DFT results

Q: What does LDA give for S substituting for O (site 2 of 4) in LaVO4 in P21/c (1 in 16) (remark: doubtful: it includes the strain energy of another functional's geometry)?
A: The substitutional energy is 3.6 eV.

Task: estimate the r²SCAN result for a neutral Na monovacancy (V_Na) (site 2 of 2) in tetragonal BeNa₂GeSe₄ in I-4 (relative to the pure elements, supercell of 32 atoms).
Answer: formation enthalpy 3.3 eV

Q: What does r²SCAN give for O incorporated on the F sublattice (O_F) (4-fold site) in rhombohedral NaF₃ in R-3m (1/24 substitution)?
A: The substitutional energy is 2.2 eV.

Q: What does PBEsol give for Zr4C2N in Cmmm?
A: The cell volume per atom is 14 Å3/atom.

Task: estimate the HISS result for Nb incorporated on the Sn sublattice (Nb_Sn) (next to 2 S and 4 Te) in monoclinic Sn₃TiS₄Te₄ in C2 (1/6 substitution).
Answer: average DOS within approximately ±0.4 eV of the Fermi level 0.222 states/eV per atom

Task: estimate the PBEsol result for Bi incorporated on the Zr sublattice (Bi_Zr) in a sheet of NbZrSe₄ (1/6 substitution).
Answer: WF 5.3 eV

Q: What does PBEsol give for a neutral La monovacancy (V_La) in tetragonal Ga₂YLa in P4/mmm (relative to the pure elements, supercell of 32 atoms)?
A: The formation enthalpy is 2.1 eV.

Q: What does r²SCAN+rVV10 give for the (100) surface of BaSrCa2Sb2O in I4mm (12.0 Å film)?
A: The surface energy is 1.1 J m-2.

Q: What does r²SCAN give for triclinic Hg₂Cd₃STe₄ in P1?
A: The a-axis lattice constant is 4.548 angstrom, the length of lattice vector b is 6.396 angstrom and the lattice constant c is 12.04 angstrom.

Q: What does r²SCAN give for a neutral Al monovacancy (V_Al) in tetragonal AlGa₂Sc₂ in P4/mbm (relative to the pure elements, supercell of 30 atoms)?
A: The formation enthalpy is 2.1 eV.

Q: What does r²SCAN give for the (010) surface of Sc3SiTe2 in C2/m (6.0 Å film)?
A: The WF is 3.7 eV.

Q: What does HSE06 give for the (0 0 1) surface plane of cubic NiSbTe in P2₁3 (6.3 Å thick film)?
A: The calculated band gap Eg is 0.0 eV.

Task: estimate the PBEsol result for Ti3GeC in Cmcm.
Answer: cell volume per atom 14 Å3/atom

Q: What does SG4 give for tetragonal Al₂RhRu in P4/mmm?
A: The Debye temperature derived from elastic moduli is 543.7 K.

Q: What does optB88-vdW give for Ti4CN3 in P2/c (remark: doubtful: it includes the strain energy of another functional's geometry)?
A: The formation energy per atom is -1.8 eV per atom.

Q: What does r²SCAN give for a neutral Ni monovacancy (V_Ni) in tetragonal Cu₃NiSc₄ in P4/mmm (relative to the pure elements, supercell of 32 atoms)?
A: The formation enthalpy is 1.4 eV.

Q: What does HSE06+BSE give for tetragonal HfZrO₄ in I4₁/a?
A: The n(589 nm) with excitonic effects is 2.295.

Q: What does r²SCAN give for the (1 0 0) surface plane of tetragonal Rh₂TiSi in I4/mmm (7.8 Å thick film)?
A: The calculated band gap Eg is 0.0 eV.

Q: What does r²SCAN+rVV10 give for F substituting for O in MoOBr4 in I4 (1 in 5)?
A: The a-axis lattice constant is 8.930 angstrom, the lattice constant c is 3.865 angstrom, the average nearest-neighbor distance at the doped site is 2.019 angstrom and the per-atom volume change ΔV/V0 is -0.695 %.

Q: What does HSE06 give for the (10-10) surface of Mg2FeGa3 in P63/mmc (4.5 Å film)?
A: The average DOS within approximately ±0.2 eV of the Fermi level is 0.301 states/eV per atom and the maximum spin magnetic moment on a single atom is 3.062 μB.

Task: estimate the HSE06 result for the (10-10) surface plane of hexagonal Ir₃VCa₂ in P6₃/mmc (9.5 Å thick film).
Answer: average DOS within approximately ±0.2 eV of the Fermi level 0.384 states/eV per atom

Q: What does HSE06 give for Ca incorporated on the Li sublattice (Ca_Li) in lithium niobite (LiNbO₂) (1/8 substitution)?
A: The calculated largest gap near EF is 2.298 eV and the calculated energy of the lowest unoccupied state relative to the highest occupied state is 0.000 eV.

Task: estimate the HSE06 result for orthorhombic Ti₂GeSi₃ in Pmm2.
Answer: average DOS within approximately ±0.2 eV of the Fermi level 0.342 states/eV per atom

Q: What does MVS give for Al substituting for Ga (next to 1 Ga, 1 S and 2 Te) in a sheet of Ga3TeSeS (5.56% Al)?
A: The calculated largest gap near EF is 2.457 eV and the calculated energy of the lowest unoccupied state relative to the highest occupied state is 2.457 eV.

Q: What does PBEsol give for orthorhombic AuAg₅Ge₂ in Amm2?
A: The cell volume per atom is 17 Å3/atom.

Task: estimate the PBEsol result for NaAlF4 in P21/m.
Answer: a-axis lattice constant 3.655 angstrom, length of lattice vector b 5.290 angstrom and lattice constant c 7.738 angstrom

Task: estimate the LDA result for the (1 0 1) surface plane of tetragonal chromium monosilicide in P4/nmm (10.3 Å thick film).
Answer: average DOS within approximately ±0.2 eV of the Fermi level 0.484 states/eV per atom

Task: estimate the PBEsol result for tetragonal Ga₂Co in P4/mmm.
Answer: calculated band gap Eg 0.0 eV

Task: estimate the PBEsol result for orthorhombic RbCs₂I₃ in Immm.
Answer: electron effective mass 0.33 m₀

Q: What does r²SCAN give for a neutral Mn monovacancy (V_Mn) in hexagonal GaMnTiC in P-6m2 (simulation box of 32 atoms)?
A: The mean outward relaxation of the nearest neighbours around the defect is 0.089 angstrom and the largest host-atom relaxation distance is 0.120 angstrom.

Q: What does HSE06 give for Br incorporated on the Se sublattice (Br_Se) (site 1 of 8) in a sheet of TiTa₂HfSe₈ (1/32 substitution) (remark: doubtful: it includes the strain energy of another functional's geometry)?
A: The substitutional energy is -0.8 eV.

Task: estimate the rev-vdW-DF2 result for orthorhombic GaInO₃ in Cmc2₁.
Answer: cell volume per atom 13 Å3/atom
Experiment gives GaInO3 (P63/mmc) a volume of 11.42 Å³/atom (diffraction).